Relaxed structures from a DFT study of B on Zr's site in ZrO2 (P21/c)

They can include metastable forms and reference structures, such as a clean host or a free molecule. Learned potentials proposed many of the starting structures, and made any amorphous part.

A periodic cell (BO48Zr23, charge +1), relaxed in r2SCAN with forces of up to 0.35 eV/Å left:
72
Lattice="6.0144 -5.2253 -5.2696 6.0144 5.2253 -5.2696 3.4302 0 10.5104" pbc="T T T"
O 8.508 0.826 -7.063
Zr 10.265 -0.164 -6.816
Zr 7.356 2.376 -6.391
O 8.996 -1.842 -5.947
O 10.902 1.306 -5.334
O 6.269 -1.258 -5.172
O 11.394 -1.231 -5.243
O 6.425 3.902 -4.941
O 8.112 1.716 -4.498
Zr 4.754 -2.465 -4.152
Zr 9.822 2.798 -4.196
Zr 9.821 -2.364 -4.094
Zr 12.079 0.239 -3.796
O 8.077 -3.483 -3.664
Zr 6.907 0.232 -3.749
B 7 4.09 -3.677
O 8.676 -0.782 -3.446
O 10.537 1.38 -2.763
O 5.326 1.387 -2.729
O 5.182 -3.804 -2.589
O 10.994 -1.317 -2.552
O 6.052 3.905 -2.636
O 5.844 -1.274 -2.549
O 7.951 -3.893 -2.269
O 12.894 1.029 -1.978
O 7.712 0.988 -1.874
O 2.489 0.89 -1.794
Zr 14.545 -0.11 -1.557
Zr 4.209 -0.206 -1.541
Zr 9.398 -0.168 -1.548
Zr 6.414 -2.78 -1.183
Zr 6.491 2.381 -1.065
O 3.059 -1.743 -0.808
O 8.151 -1.595 -0.8
O 8.145 3.647 -0.761
O 4.911 1.271 -0.1
O 10.083 1.3 -0.14
O 5.386 -1.284 0.097
O 10.552 -1.27 0.082
O 7.371 -3.698 0.484
O 12.45 1.65 0.737
O 7.296 1.688 0.754
Zr 8.946 -2.393 0.994
Zr 8.969 2.875 1.113
Zr 6.068 0.224 1.499
Zr 11.212 0.218 1.489
O 2.33 -1.029 1.847
O 7.692 -1.011 1.861
O 12.935 -0.957 1.907
O 7.736 4.31 1.859
O 9.644 -3.885 2.388
O 9.665 1.343 2.467
O 4.567 1.36 2.499
O 4.799 -1.279 2.718
O 10.078 -1.347 2.683
O 10.078 3.907 2.793
O 6.886 0.953 3.37
Zr 3.331 -0.159 3.693
Zr 8.519 -0.233 3.724
Zr 10.687 -2.787 4.031
Zr 5.657 2.406 4.112
Zr 5.62 -2.793 4.157
O 7.284 -1.643 4.503
O 7.404 3.58 4.497
O 9.174 -3.822 4.98
O 4.087 1.275 5.059
O 9.195 1.285 5.119
O 4.511 -1.267 5.387
O 6.391 1.703 6.017
Zr 8.059 2.799 6.342
Zr 5.216 0.191 6.764
O 6.909 -0.925 7.098

A periodic cell (BO48Zr23, charge +1), relaxed in r2SCAN with forces of up to 0.30 eV/Å left:
72
Lattice="6.0144 -5.2253 -5.2696 6.0144 5.2253 -5.2696 3.4302 0 10.5104" pbc="T T T"
O 8.483 0.833 -7.077
Zr 10.276 -0.133 -6.837
Zr 7.369 2.396 -6.37
O 9.018 -1.833 -5.946
O 10.935 1.28 -5.304
O 6.288 -1.236 -5.195
O 11.433 -1.231 -5.216
O 6.449 4.027 -4.934
O 8.164 1.635 -4.527
Zr 10.001 -2.293 -4.184
Zr 9.819 2.795 -4.172
Zr 6.926 0.219 -3.768
Zr 12.134 0.277 -3.754
O 7.237 -4.437 -3.573
B 7.044 4.501 -3.644
O 8.647 -0.969 -3.432
O 8.402 4.037 -3.324
O 5.38 1.409 -2.756
O 10.543 1.361 -2.742
O 5.864 -1.268 -2.555
O 11.054 -1.299 -2.557
O 6.019 3.992 -2.605
O 5.026 -3.697 -2.531
O 7.679 -4.217 -2.183
O 7.75 0.951 -1.891
O 12.924 1.033 -1.942
O 2.504 0.909 -1.797
Zr 4.218 -0.199 -1.553
Zr 9.422 -0.205 -1.562
Zr 14.61 -0.113 -1.534
Zr 6.386 -2.78 -1.155
Zr 6.553 2.4 -1.138
O 3.066 -1.719 -0.786
O 8.178 -1.666 -0.845
O 8.175 3.623 -0.73
O 4.929 1.298 -0.149
O 10.082 1.293 -0.137
O 5.388 -1.269 0.094
O 10.557 -1.255 0.065
O 7.369 -3.635 0.55
O 7.275 1.72 0.749
O 12.448 1.682 0.74
Zr 8.955 -2.376 0.989
Zr 8.977 2.881 1.124
Zr 6.062 0.239 1.474
Zr 11.207 0.245 1.488
O 7.717 -0.949 1.822
O 12.923 -0.934 1.893
O 7.778 4.335 1.878
O 9.671 -3.866 2.365
O 4.465 1.373 2.429
O 9.648 1.362 2.476
O 4.869 -1.289 2.721
O 10.069 -1.316 2.662
O 10.119 3.918 2.787
O 6.841 0.96 3.356
Zr 3.375 -0.21 3.695
Zr 8.516 -0.194 3.713
Zr 10.698 -2.749 3.98
Zr 5.682 2.427 4.134
Zr 5.634 -2.797 4.163
O 7.289 -1.612 4.486
O 7.439 3.594 4.499
O 9.187 -3.755 4.941
O 4.1 1.288 5.031
O 9.203 1.319 5.118
O 4.527 -1.256 5.383
O 6.421 1.75 6.023
Zr 8.18 -2.434 6.345
Zr 8.148 2.88 6.359
Zr 5.244 0.228 6.74
O 6.934 -0.887 7.084

A periodic cell (BO96Zr47, charge +1), relaxed in r2SCAN with forces of up to 0.13 eV/Å left:
144
Lattice="-4.2916 10.4506 -5.2504 -4.2916 -10.4506 -5.2504 -6.8758 0 10.5295" pbc="T T T"
B -7.583 -1.135 -8.917
O -8.521 -1.332 -7.874
O -6.644 1.313 -7.503
O -6.899 -4.299 -7.088
Zr -10.328 -0.142 -6.79
Zr -8.166 2.437 -6.397
Zr -8.092 -2.855 -6.3
O -6.443 -1.595 -6.014
O -6.437 3.601 -6.024
O -4.562 -9.075 -5.478
O -4.543 -3.937 -5.378
O -4.524 1.261 -5.412
O -4.524 6.506 -5.361
O -9.69 1.286 -5.29
O -9.198 -1.254 -5.192
O -7.228 1.534 -4.704
O -7.314 -3.511 -4.459
O -7.357 6.93 -4.444
Zr -10.781 -2.382 -4.159
Zr -5.64 2.829 -4.192
Zr -5.551 -7.692 -4.124
Zr -5.607 -2.361 -4.141
Zr -5.682 8.017 -4.146
Zr -8.516 -5.027 -3.714
Zr -3.386 -4.985 -3.734
Zr -8.533 0.22 -3.732
Zr -3.387 0.231 -3.749
Zr -8.571 5.423 -3.705
Zr -3.398 5.43 -3.726
O -6.801 -6.134 -3.419
O -11.972 -0.87 -3.41
O -6.837 -0.924 -3.383
O -6.873 4.26 -3.395
O -4.956 1.355 -2.765
O -10.101 -3.878 -2.734
O -4.959 -3.846 -2.733
O -10.113 1.339 -2.704
O -4.971 6.595 -2.716
O -5.089 -9.006 -2.577
O -4.446 -6.499 -2.521
O -9.626 -1.332 -2.521
O -4.465 -1.315 -2.507
O -9.663 3.875 -2.485
O -4.493 3.902 -2.509
O -7.732 0.969 -1.896
O -7.769 -4.328 -1.816
O -2.611 -4.276 -1.831
O -2.631 0.899 -1.834
O -7.778 6.11 -1.823
O -12.975 0.875 -1.725
Zr -6.061 -5.443 -1.532
Zr -11.223 -0.204 -1.502
Zr -6.049 -0.199 -1.523
Zr -6.069 4.991 -1.511
Zr -8.961 -2.813 -1.104
Zr -3.819 -2.817 -1.107
Zr -8.985 2.396 -1.079
Zr -3.808 2.415 -1.097
Zr -8.965 7.614 -1.087
O -7.259 -6.941 -0.769
O -12.376 -1.756 -0.796
O -7.25 -1.694 -0.776
O -2.014 -1.714 -0.775
O -7.267 3.513 -0.77
O -2.108 3.528 -0.797
O -7.237 8.718 -0.807
O -12.465 3.386 -0.646
O -5.383 -3.954 -0.113
O -10.543 -3.939 -0.104
O -10.563 1.269 -0.073
O -5.377 1.276 -0.112
O -10.555 6.487 -0.094
O -5.376 6.487 -0.097
O -10.061 -6.477 0.128
O -4.916 -6.513 0.118
O -10.062 -1.273 0.131
O -4.888 -1.265 0.129
O -10.076 3.951 0.142
O -4.914 3.951 0.123
O -8.202 -3.507 0.821
O -8.19 1.697 0.796
O -3.038 1.711 0.815
O -8.206 6.958 0.822
O -8.229 -8.712 0.853
Zr -6.501 -7.632 1.131
Zr -11.629 -2.447 1.079
Zr -6.474 -2.401 1.12
Zr -6.479 2.831 1.112
Zr -11.637 2.837 1.232
Zr -9.386 -5.003 1.544
Zr -9.376 0.215 1.531
Zr -4.235 0.223 1.534
Zr -9.401 5.447 1.527
O -13.414 1.725 1.621
O -7.682 -0.914 1.85
O -7.676 4.336 1.83
O -12.788 4.439 1.84
O -7.713 -6.147 1.903
O -13.116 -1.046 1.858
O -2.469 -0.885 1.861
O -10.955 -3.88 2.518
O -5.847 -3.911 2.532
O -10.899 1.332 2.536
O -5.803 1.335 2.513
O -10.955 6.589 2.528
O -10.52 -6.58 2.749
O -10.647 -1.314 2.726
O -5.335 3.879 2.75
O -5.333 -1.358 2.754
O -10.5 3.881 2.772
O -10.517 9.132 2.834
O -8.633 6.101 3.437
O -8.674 -4.382 3.501
O -8.613 0.873 3.451
O -3.505 0.854 3.487
Zr -12.107 -0.182 3.709
Zr -6.902 -0.227 3.748
Zr -6.901 5.015 3.725
Zr -6.961 -5.486 3.799
Zr -12.085 -5.443 3.767
Zr -12.085 5.035 3.761
Zr -9.933 -8.037 4.107
Zr -9.81 7.597 4.148
Zr -9.843 -2.817 4.173
Zr -9.809 2.384 4.162
Zr -4.681 2.399 4.171
O -8.095 3.499 4.445
O -8.116 -1.732 4.452
O -6.248 1.273 5.139
O -10.901 -6.484 5.389
O -10.933 -1.257 5.369
O -5.785 -1.274 5.408
O -10.938 3.945 5.395
O -10.745 9.124 5.606
O -9.047 6.9 6.049
O -9.101 -3.442 6.081
O -9.078 1.746 6.071
Zr -7.357 2.845 6.343
Zr -7.365 -2.379 6.392
Zr -5.115 0.213 6.801
O -8.526 -0.844 7.092
O -8.547 4.345 7.095
O -6.688 1.35 7.731
Zr -7.785 -0.138 9.025

A periodic cell (BO48Zr23, charge +2, atomic moments summing to 0.9 μB), relaxed in r2SCAN with forces of up to 0.46 eV/Å left:
72
Lattice="6.0144 -5.2253 -5.2696 6.0144 5.2253 -5.2696 3.4302 0 10.5104" pbc="T T T"
O 8.503 0.821 -7.058
Zr 10.259 -0.159 -6.83
Zr 7.352 2.376 -6.391
O 9.007 -1.847 -5.949
O 10.873 1.302 -5.305
O 6.278 -1.263 -5.18
O 11.414 -1.229 -5.245
O 6.43 3.91 -4.946
O 8.094 1.723 -4.466
Zr 4.758 -2.469 -4.156
Zr 9.947 -2.323 -4.161
Zr 9.797 2.791 -4.174
Zr 6.901 0.211 -3.757
Zr 12.104 0.253 -3.776
B 7.003 4.111 -3.685
O 7.942 -3.366 -3.534
O 8.672 -0.867 -3.456
O 5.334 1.381 -2.737
O 10.532 1.363 -2.745
O 5.205 -3.805 -2.564
O 11.027 -1.313 -2.566
O 6.064 3.902 -2.644
O 5.824 -1.273 -2.55
O 7.929 -3.837 -2.269
O 12.917 1.025 -1.969
O 7.716 0.948 -1.873
O 2.483 0.892 -1.794
Zr 4.187 -0.199 -1.552
Zr 9.404 -0.193 -1.556
Zr 14.572 -0.119 -1.543
Zr 6.331 -2.733 -1.115
Zr 6.515 2.366 -1.096
O 3.063 -1.754 -0.8
O 8.143 -1.645 -0.832
O 8.157 3.636 -0.784
O 4.907 1.282 -0.113
O 10.084 1.285 -0.136
O 5.364 -1.273 0.108
O 10.54 -1.277 0.066
O 7.358 -3.695 0.481
O 12.461 1.642 0.741
O 7.28 1.701 0.752
Zr 8.939 -2.402 0.988
Zr 8.965 2.863 1.117
Zr 6.069 0.225 1.497
Zr 11.203 0.215 1.487
O 7.69 -1.004 1.84
O 2.328 -0.945 1.838
O 12.934 -0.956 1.905
O 7.756 4.314 1.859
O 9.639 -3.882 2.384
O 9.658 1.344 2.47
O 4.519 1.361 2.47
O 4.822 -1.298 2.718
O 10.069 -1.336 2.667
O 10.091 3.905 2.789
O 6.856 0.94 3.368
Zr 3.405 -0.208 3.722
Zr 8.511 -0.226 3.719
Zr 10.691 -2.767 4.003
Zr 5.662 2.414 4.113
Zr 5.637 -2.816 4.165
O 7.297 -1.653 4.5
O 7.408 3.575 4.493
O 9.23 -3.828 5.005
O 4.082 1.267 5.045
O 9.19 1.279 5.117
O 4.512 -1.269 5.373
O 6.382 1.712 6.018
Zr 8.061 2.799 6.34
Zr 5.215 0.192 6.763
O 6.901 -0.926 7.093

A periodic cell (BO48Zr23, atomic moments summing to 0.8 μB), relaxed in r2SCAN with forces of up to 0.12 eV/Å left:
72
Lattice="6.0144 -5.2253 -5.2696 6.0144 5.2253 -5.2696 3.4302 0 10.5104" pbc="T T T"
O 8.512 0.836 -7.066
Zr 10.3 -0.14 -6.848
Zr 7.319 -2.82 -6.396
Zr 7.36 2.371 -6.384
O 9.1 -1.738 -6.106
O 10.914 1.28 -5.335
O 6.267 -1.257 -5.161
O 11.441 -1.236 -5.233
O 6.42 3.923 -4.939
O 8.229 -3.596 -4.561
O 8.12 1.693 -4.487
Zr 9.878 -2.334 -4.206
Zr 9.837 2.808 -4.191
Zr 12.081 0.254 -3.753
Zr 6.9 0.218 -3.748
B 7.001 4.114 -3.683
O 8.634 -0.902 -3.452
O 10.502 1.374 -2.755
O 5.339 1.385 -2.736
O 5.15 -3.768 -2.619
O 6.063 3.898 -2.643
O 5.861 -1.29 -2.532
O 11.001 -1.313 -2.549
O 7.774 -4.116 -1.907
O 7.713 0.933 -1.869
O 12.821 0.95 -1.863
O 2.531 0.892 -1.813
Zr 4.242 -0.23 -1.536
Zr 9.411 -0.2 -1.543
Zr 14.543 -0.107 -1.528
Zr 6.484 -2.834 -1.166
Zr 6.526 2.37 -1.074
O 3.062 -1.75 -0.811
O 8.194 -1.625 -0.778
O 8.18 3.568 -0.769
O 4.931 1.27 -0.122
O 10.048 1.288 -0.132
O 5.369 -1.26 0.123
O 10.581 -1.254 0.089
O 7.277 -3.517 0.751
O 7.265 1.714 0.79
O 12.379 1.732 0.778
Zr 8.969 -2.374 1.061
Zr 8.963 2.869 1.126
Zr 6.037 0.216 1.522
Zr 11.21 0.229 1.499
O 2.323 -1.038 1.829
O 7.733 -0.923 1.849
O 12.978 -0.877 1.818
O 7.77 4.362 1.841
O 9.654 -3.886 2.443
O 9.648 1.349 2.489
O 4.501 1.385 2.482
O 4.8 -1.28 2.709
O 10.097 -1.335 2.709
O 10.091 3.906 2.809
O 6.836 0.929 3.407
Zr 8.523 -0.23 3.725
Zr 3.254 -0.109 3.701
Zr 5.635 2.408 4.118
Zr 5.583 -2.769 4.163
O 7.276 -1.652 4.465
O 7.428 3.523 4.463
O 9.109 -3.814 4.999
O 4.071 1.295 5.1
O 9.193 1.284 5.127
O 4.507 -1.263 5.412
O 6.372 1.73 6.04
Zr 8.053 2.803 6.341
Zr 8.152 -2.46 6.361
Zr 5.204 0.195 6.777
O 6.925 -0.891 7.087

A periodic cell (BO96Zr47, atomic moments summing to 0.8 μB), relaxed in r2SCAN with forces of up to 0.10 eV/Å left:
144
Lattice="-4.2916 10.4506 -5.2504 -4.2916 -10.4506 -5.2504 -6.8758 0 10.5295" pbc="T T T"
B -7.584 -1.125 -8.914
O -8.527 -1.338 -7.877
O -6.903 -4.322 -7.077
O -6.837 1.058 -7.072
Zr -10.307 -0.133 -6.801
Zr -8.117 2.384 -6.384
Zr -8.076 -2.857 -6.298
O -6.4 -1.684 -6.019
O -6.403 3.569 -6.02
O -4.624 -9.06 -5.482
O -4.534 -3.943 -5.375
O -4.536 1.286 -5.368
O -4.53 6.508 -5.365
O -9.691 1.271 -5.299
O -9.179 -1.253 -5.188
O -7.328 -3.497 -4.426
O -7.352 1.744 -4.426
O -7.367 6.964 -4.438
Zr -10.766 -2.375 -4.163
Zr -5.572 -7.687 -4.118
Zr -5.604 -2.366 -4.139
Zr -5.641 2.852 -4.15
Zr -5.677 8.027 -4.149
Zr -8.516 -5.025 -3.705
Zr -3.396 -4.997 -3.733
Zr -8.538 0.232 -3.718
Zr -3.393 0.238 -3.744
Zr -8.563 5.435 -3.716
Zr -3.396 5.44 -3.722
O -6.796 -6.116 -3.42
O -11.963 -0.867 -3.423
O -6.803 -0.867 -3.42
O -6.821 4.369 -3.415
O -10.102 -3.873 -2.729
O -4.95 -3.859 -2.734
O -10.116 1.352 -2.708
O -4.964 1.361 -2.736
O -4.968 6.604 -2.714
O -5.141 -9 -2.597
O -4.438 -6.524 -2.509
O -9.625 -1.337 -2.519
O -4.459 -1.325 -2.501
O -9.64 3.889 -2.491
O -4.489 3.905 -2.5
O -7.778 -4.35 -1.793
O -2.601 -4.297 -1.835
O -12.931 0.89 -1.771
O -7.784 0.881 -1.795
O -2.646 0.894 -1.822
O -7.794 6.106 -1.795
Zr -6.044 -5.455 -1.522
Zr -11.207 -0.214 -1.511
Zr -6.046 -0.201 -1.514
Zr -6.066 5.015 -1.506
Zr -8.958 -2.823 -1.101
Zr -3.805 -2.818 -1.111
Zr -8.971 2.396 -1.089
Zr -3.819 2.42 -1.084
Zr -8.956 7.64 -1.085
O -7.247 -6.963 -0.794
O -12.38 -1.746 -0.795
O -7.229 -1.728 -0.805
O -2.004 -1.721 -0.789
O -7.242 3.487 -0.804
O -2.119 3.531 -0.8
O -7.218 8.717 -0.82
O -10.546 -3.943 -0.098
O -5.379 -3.939 -0.12
O -10.547 1.272 -0.092
O -5.397 1.273 -0.1
O -10.544 6.508 -0.097
O -5.376 6.493 -0.091
O -10.063 -6.479 0.127
O -4.932 -6.48 0.132
O -10.065 -1.263 0.124
O -4.888 -1.259 0.127
O -10.053 3.97 0.131
O -4.919 3.959 0.13
O -13.249 1.605 0.74
O -8.229 -8.698 0.848
O -13.34 -3.547 0.8
O -8.216 -3.477 0.824
O -8.224 1.745 0.836
O -3.071 1.735 0.828
O -8.205 6.983 0.829
Zr -6.486 -7.615 1.122
Zr -11.629 -2.427 1.091
Zr -6.482 -2.389 1.11
Zr -6.486 2.831 1.115
Zr -11.597 2.871 1.127
Zr -9.394 -4.999 1.546
Zr -9.412 0.224 1.544
Zr -4.24 0.225 1.543
Zr -9.391 5.465 1.528
O -7.673 -6.084 1.834
O -7.684 -0.878 1.829
O -2.473 -0.874 1.842
O -12.843 4.316 1.848
O -7.662 4.364 1.816
O -13.122 -1.057 1.857
O -10.97 -3.872 2.525
O -5.827 -3.873 2.518
O -5.817 1.343 2.52
O -10.967 1.366 2.525
O -10.966 6.585 2.523
O -10.637 -1.307 2.707
O -10.504 -6.563 2.757
O -5.347 -1.34 2.753
O -10.486 3.906 2.764
O -5.339 3.881 2.754
O -10.513 9.131 2.83
O -8.632 6.112 3.438
O -8.662 -4.327 3.465
O -3.517 0.838 3.491
O -8.651 0.874 3.459
Zr -6.92 -0.212 3.745
Zr -12.182 -0.133 3.732
Zr -6.903 5.014 3.73
Zr -12.073 -5.455 3.765
Zr -6.935 -5.428 3.75
Zr -12.075 5.011 3.762
Zr -9.877 -8.062 4.166
Zr -9.862 -2.793 4.162
Zr -9.835 2.4 4.168
Zr -4.676 2.397 4.168
Zr -9.814 7.602 4.155
O -8.097 3.497 4.443
O -8.105 -6.948 4.472
O -8.123 -1.72 4.451
O -6.253 1.277 5.144
O -10.9 -6.49 5.395
O -10.927 -1.25 5.387
O -5.786 -1.262 5.402
O -10.916 3.966 5.395
O -10.749 9.141 5.607
O -9.085 -3.472 6.075
O -9.075 1.754 6.079
Zr -7.369 -2.373 6.386
Zr -7.346 2.847 6.361
Zr -5.109 0.222 6.795
O -8.526 -0.835 7.086
O -8.543 4.346 7.093
O -6.672 1.351 7.75
Zr -7.786 -0.126 9.026

A periodic cell (BO96Zr47, charge +2, atomic moments summing to 0.9 μB), relaxed in r2SCAN with forces of up to 0.17 eV/Å left:
144
Lattice="-4.2916 10.4506 -5.2504 -4.2916 -10.4506 -5.2504 -6.8758 0 10.5295" pbc="T T T"
B -7.578 -1.132 -8.919
O -8.51 -1.339 -7.877
O -6.674 1.352 -7.498
O -6.907 -4.308 -7.086
Zr -10.335 -0.144 -6.791
Zr -8.095 -2.857 -6.305
Zr -8.258 2.484 -6.325
O -6.445 3.546 -6.052
O -6.431 -1.597 -6.029
O -4.504 -9.075 -5.46
O -4.541 -3.941 -5.378
O -4.531 1.248 -5.42
O -4.526 6.492 -5.365
O -9.727 1.285 -5.267
O -9.192 -1.25 -5.199
O -7.254 1.539 -4.694
O -7.316 -3.505 -4.463
O -7.356 6.932 -4.449
Zr -10.775 -2.374 -4.162
Zr -5.648 2.815 -4.189
Zr -5.548 -7.69 -4.122
Zr -5.61 -2.369 -4.139
Zr -5.679 8.015 -4.149
Zr -8.522 -5.024 -3.724
Zr -3.395 -4.997 -3.736
Zr -8.536 0.212 -3.728
Zr -3.372 0.228 -3.74
Zr -8.57 5.435 -3.7
Zr -3.407 5.425 -3.73
O -6.804 -6.128 -3.429
O -11.973 -0.86 -3.415
O -6.83 -0.924 -3.39
O -6.873 4.263 -3.415
O -4.947 1.351 -2.769
O -10.105 -3.873 -2.737
O -4.953 -3.847 -2.737
O -10.113 1.339 -2.697
O -4.973 6.593 -2.719
O -5.073 -9.001 -2.551
O -4.468 -6.492 -2.515
O -9.629 -1.329 -2.525
O -4.457 -1.32 -2.512
O -9.668 3.878 -2.483
O -4.494 3.899 -2.517
O -7.723 0.963 -1.897
O -7.778 -4.319 -1.824
O -2.606 -4.302 -1.836
O -2.617 0.899 -1.831
O -7.781 6.11 -1.824
O -12.979 0.881 -1.723
Zr -6.085 -5.427 -1.537
Zr -11.233 -0.202 -1.51
Zr -6.037 -0.204 -1.526
Zr -6.065 4.995 -1.519
Zr -8.965 -2.803 -1.107
Zr -3.808 -2.82 -1.111
Zr -8.963 2.39 -1.101
Zr -3.802 2.416 -1.098
Zr -8.965 7.623 -1.09
O -7.26 -6.945 -0.771
O -12.384 -1.754 -0.795
O -7.25 -1.69 -0.781
O -2.003 -1.719 -0.781
O -7.258 3.51 -0.783
O -2.093 3.516 -0.801
O -7.237 8.72 -0.811
O -12.451 3.391 -0.648
O -5.38 -3.951 -0.116
O -10.551 -3.928 -0.106
O -10.565 1.285 -0.082
O -5.37 1.276 -0.114
O -10.548 6.487 -0.096
O -5.378 6.488 -0.102
O -10.067 -6.47 0.115
O -4.939 -6.504 0.132
O -10.07 -1.26 0.125
O -4.882 -1.267 0.122
O -10.056 3.961 0.141
O -4.91 3.951 0.114
O -13.354 -3.526 0.817
O -8.204 -3.501 0.814
O -8.2 1.709 0.795
O -3.024 1.706 0.813
O -8.204 6.977 0.824
O -8.254 -8.701 0.86
Zr -6.531 -7.634 1.148
Zr -11.636 -2.446 1.071
Zr -6.474 -2.397 1.111
Zr -6.475 2.832 1.106
Zr -11.52 2.873 1.175
Zr -9.396 -4.994 1.53
Zr -9.373 0.213 1.521
Zr -4.234 0.223 1.531
Zr -9.377 5.474 1.534
O -7.683 -0.907 1.843
O -13.542 1.84 1.779
O -12.807 4.348 1.844
O -7.667 4.347 1.821
O -7.724 -6.139 1.9
O -13.113 -0.972 1.852
O -2.463 -0.883 1.859
O -10.959 -3.878 2.515
O -5.852 -3.907 2.531
O -10.947 1.332 2.511
O -5.809 1.336 2.507
O -10.963 6.576 2.527
O -10.527 -6.565 2.728
O -5.338 -1.354 2.749
O -10.624 -1.33 2.723
O -5.333 3.881 2.742
O -10.473 3.889 2.758
O -10.515 9.129 2.833
O -8.643 0.862 3.446
O -8.629 6.109 3.441
O -8.671 -4.383 3.487
O -3.509 0.855 3.484
Zr -12.033 -0.231 3.744
Zr -6.908 -0.226 3.744
Zr -6.896 5.018 3.718
Zr -6.954 -5.467 3.781
Zr -12.093 -5.438 3.759
Zr -12.088 5.013 3.754
Zr -9.929 -8.012 4.068
Zr -9.829 -2.839 4.173
Zr -9.81 2.387 4.159
Zr -4.687 2.401 4.163
Zr -9.819 7.595 4.151
O -8.1 3.499 4.434
O -8.118 -1.735 4.454
O -6.259 1.274 5.131
O -10.891 -6.487 5.383
O -10.92 -1.263 5.363
O -5.788 -1.273 5.403
O -10.956 3.934 5.382
O -10.742 9.125 5.604
O -9.084 -3.477 6.078
O -9.087 1.751 6.064
Zr -7.363 2.849 6.331
Zr -7.363 -2.383 6.392
Zr -5.124 0.209 6.796
O -8.521 -0.849 7.096
O -8.555 4.349 7.083
O -6.696 1.354 7.725
Zr -7.771 -0.136 9.034

A periodic cell (BO48Zr23, charge +2, net moment 1 μB), relaxed in HSE06 with forces of up to 0.18 eV/Å left:
72
Lattice="6.0144 -5.2253 -5.2696 6.0144 5.2253 -5.2696 3.4302 0 10.5104" pbc="T T T"
O 8.514 0.835 -7.081
Zr 10.256 -0.142 -6.841
Zr 7.36 2.374 -6.389
O 8.988 -1.846 -5.926
O 10.883 1.311 -5.302
O 6.26 -1.265 -5.174
O 11.397 -1.223 -5.242
O 6.43 3.882 -4.922
O 8.109 1.697 -4.492
Zr 4.752 -2.463 -4.162
Zr 9.95 -2.31 -4.167
Zr 9.793 2.783 -4.184
Zr 6.909 0.206 -3.757
Zr 12.108 0.261 -3.773
B 7.001 4.08 -3.669
O 7.926 -3.4 -3.491
O 8.672 -0.872 -3.437
O 5.346 1.374 -2.748
O 10.545 1.367 -2.746
O 5.192 -3.788 -2.552
O 11.022 -1.311 -2.564
O 6.061 3.882 -2.636
O 5.818 -1.271 -2.549
O 7.914 -3.866 -2.274
O 12.919 1.031 -1.982
O 7.724 0.956 -1.888
O 2.491 0.906 -1.814
Zr 4.183 -0.198 -1.562
Zr 9.402 -0.194 -1.561
Zr 14.564 -0.113 -1.558
Zr 6.327 -2.718 -1.105
Zr 6.526 2.359 -1.096
O 3.061 -1.745 -0.792
O 8.141 -1.63 -0.812
O 8.166 3.635 -0.771
O 4.925 1.285 -0.124
O 10.099 1.283 -0.14
O 5.359 -1.271 0.11
O 10.533 -1.278 0.072
O 7.347 -3.676 0.489
O 12.47 1.63 0.725
O 7.288 1.698 0.743
Zr 8.93 -2.391 0.984
Zr 8.965 2.868 1.117
Zr 6.071 0.237 1.497
Zr 11.207 0.218 1.489
O 7.687 -0.996 1.85
O 2.315 -0.989 1.854
O 12.936 -0.968 1.92
O 7.755 4.317 1.861
O 9.652 -3.876 2.372
O 4.529 1.366 2.459
O 9.672 1.352 2.461
O 4.812 -1.299 2.721
O 10.059 -1.327 2.673
O 10.08 3.91 2.799
O 6.857 0.95 3.358
Zr 3.414 -0.221 3.73
Zr 8.502 -0.227 3.718
Zr 10.687 -2.762 3.994
Zr 5.663 2.415 4.113
Zr 5.643 -2.823 4.17
O 7.289 -1.645 4.509
O 7.41 3.586 4.504
O 9.23 -3.82 4.982
O 4.089 1.266 5.031
O 9.203 1.275 5.105
O 4.508 -1.268 5.379
O 6.389 1.702 5.998
Zr 8.06 2.793 6.335
Zr 5.219 0.197 6.763
O 6.893 -0.928 7.103

A periodic cell (BO48Zr23, charge +1), relaxed in HSE06 with forces of up to 0.27 eV/Å left:
72
Lattice="6.0144 -5.2253 -5.2696 6.0144 5.2253 -5.2696 3.4302 0 10.5104" pbc="T T T"
O 8.517 0.835 -7.079
Zr 10.265 -0.154 -6.822
Zr 7.361 2.373 -6.387
O 8.982 -1.837 -5.929
O 10.916 1.307 -5.335
O 6.253 -1.26 -5.166
O 11.383 -1.229 -5.241
O 6.423 3.887 -4.924
O 8.121 1.7 -4.512
Zr 4.748 -2.466 -4.157
Zr 9.821 2.792 -4.203
Zr 9.822 -2.357 -4.098
Zr 12.087 0.243 -3.795
O 8.085 -3.487 -3.663
Zr 6.912 0.229 -3.748
B 6.997 4.086 -3.668
O 8.671 -0.794 -3.43
O 10.544 1.378 -2.768
O 5.333 1.381 -2.738
O 5.183 -3.789 -2.579
O 6.05 3.892 -2.63
O 5.833 -1.274 -2.545
O 10.986 -1.317 -2.547
O 7.966 -3.882 -2.278
O 12.897 1.031 -1.988
O 7.713 0.99 -1.885
O 2.494 0.9 -1.803
Zr 9.392 -0.167 -1.55
Zr 14.54 -0.109 -1.565
Zr 4.202 -0.207 -1.544
Zr 6.423 -2.775 -1.183
Zr 6.499 2.377 -1.065
O 3.055 -1.736 -0.795
O 8.15 -1.586 -0.785
O 8.147 3.653 -0.753
O 4.921 1.27 -0.107
O 10.091 1.3 -0.149
O 5.378 -1.286 0.1
O 10.543 -1.269 0.09
O 7.37 -3.692 0.479
O 12.451 1.641 0.724
O 7.299 1.687 0.743
Zr 8.941 -2.388 0.991
Zr 8.966 2.878 1.111
Zr 6.069 0.227 1.498
Zr 11.215 0.218 1.491
O 2.314 -1.047 1.856
O 7.688 -1.01 1.869
O 12.934 -0.966 1.923
O 7.733 4.306 1.867
O 9.654 -3.883 2.38
O 9.678 1.345 2.459
O 4.58 1.362 2.49
O 4.785 -1.279 2.718
O 10.068 -1.345 2.694
O 10.07 3.908 2.801
O 6.887 0.958 3.36
Zr 3.333 -0.163 3.687
Zr 8.509 -0.234 3.723
Zr 10.69 -2.786 4.033
Zr 5.66 2.404 4.113
Zr 5.624 -2.797 4.159
O 7.274 -1.638 4.509
O 7.402 3.59 4.513
O 9.179 -3.817 4.965
O 4.092 1.277 5.045
O 9.204 1.283 5.11
O 4.508 -1.267 5.397
O 6.398 1.697 6.005
Zr 8.058 2.799 6.342
Zr 5.222 0.195 6.768
O 6.899 -0.931 7.113
